## FeNiO3 (space group R-3)
DFT-PBEsol results
net magnetic moment: 0.00 μB per atom

## FeInCl6 (space group P-1)
DFT-HSE06 results
net magnetic moment: 0.00 μB per atom

## VFe (space group Pm-3m)
DFT-PBEsol results
net magnetic moment: 0.37 μB per atom
lab value: saturation moment per atom 0.49 μB (CuZn type, 0 K, ordered state)

## VZrHf2N4 (space group P4mm)
HISS results
remark: not the ground state
net magnetic moment: 0.31 μB per atom

## Au5Mn (space group Cmmm)
r2SCAN+rVV10 results
net magnetic moment: 0.75 μB per atom

## AgNi3N (space group Pm-3m)
r2SCAN+rVV10 results
net magnetic moment: 0.24 μB per atom

## Fe2NiGa (space group F-43m)
PBEsol+SOC results
net magnetic moment: 1.20 μB per atom
lab value: saturation moment per atom 1.222 μB (inverse Heusler, Hg2CuTi type, SQUID magnetometry)

## Fe6AlGe (space group P4/mmm)
DFT-PBEsol results
net magnetic moment: 1.66 μB per atom

## Fe3N2 (space group I4/mmm), +1.5% uniaxial strain parallel to [100]
WC results
remark: not the ground state
net magnetic moment: 0.00 μB per atom

## L12 MnPt3 (space group Pm-3m), +1.6% biaxial strain in the (110) plane
DFT-r2SCAN results
net magnetic moment: 1.17 μB per atom
lab value: unstrained MnPt3 (Cu3Au type, Pm-3m): saturation moment per atom 1.03 μB (77 K)

## ThCr2Si2-type LaCo2P2 (space group I4/mmm), at 4 GPa
DFT (LDA) results
net magnetic moment: 0.17 μB per atom
lab value: LaCo2P2 (I4/mmm): net moment 0.184 μB/atom (at 2 K, from Arrott plots of the magnetisation, on a single crystal)

## Cr3Cu2 (space group I4/mmm), at 4 GPa
AM05 results
remark: doubtful
net magnetic moment: 0.62 μB per atom

## Ir2SrO6 (space group P-31m), +3.6% shear deformation between [11-20] and [1-100]
DFT-PBEsol results
net magnetic moment: 0.02 μB per atom

## HgNi2FeN (space group P4/mmm), at the lattice parameters of FeNi2ZnN
LAK results
net magnetic moment: 0.55 μB per atom

## MnFrBr2Cl (space group Cmcm)
DFT-HSE06 results
remark: not the ground state
net magnetic moment: 1.00 μB per atom

## V2TiS4Se2 (space group P-3m1)
DFT (LDA) results
net magnetic moment: 0.00 μB per atom

## Fe5MnP (space group P4/mmm)
DFT-HSE06 results
remark: doubtful: the cell isn't fully relaxed
net magnetic moment: 2.75 μB per atom

## CoPt2Ni (space group P4/mmm)
LDA (VWN) results
net magnetic moment: 0.84 μB per atom

## MnAu2GeS4 (space group I-4), at the lattice parameters of Ag2MnGeS4
DFT (LDA) results
net magnetic moment: 0.00 μB per atom

## CaIrPtO6 (space group P312)
DFT-r2SCAN results
net magnetic moment: 0.33 μB per atom

## SrNiP (space group P-6m2), on the lattice of SrPtP
DFT-PBEsol results
remark: doubtful
net magnetic moment: 0.00 μB per atom

## TiYBr2Cl4 (space group P1)
r2SCAN+D3(BJ) results
net magnetic moment: 0.12 μB per atom

## CdI2-type vanadium ditelluride, (0001) plane strained biaxially by -1.5%
HSE06+D3(BJ) results
net magnetic moment: 0.50 μB per atom

## VFe2Cu (space group I-4m2), on the lattice of VCuPd2
DFT-PBEsol results
remark: doubtful
net magnetic moment: 0.72 μB per atom